Within r2SCAN meta-GGA, CrB-type CaSi (remark: without LO-TO splitting) is found to have a highest Γ-point phonon frequency of 379 1/cm. In experiments on CaSi (Cmcm), the highest zone-centre phonon is 355.9 cm⁻¹ (film, micro-Raman at room temperature).
Within SevenNet-l3i5 (machine-learned potential), O4 Ru1 Ta1 (space group #65) (remark: without LO-TO splitting) is found to have a highest Γ-point phonon frequency of 698 1/cm.
Within PET-OMat-S (machine-learned potential), In2B3As2Sb3 (space group Cm) (remark: without LO-TO splitting) is found to have a highest Γ-point phonon frequency of 621 1/cm.
Cd1 S1 Se1 Zn1 (space group #25) (+0.8% axial strain in the [001] direction) was studied in Stillinger-Weber (force field) (remark: without LO-TO splitting), where its highest Γ-point phonon frequency equals 429 1/cm.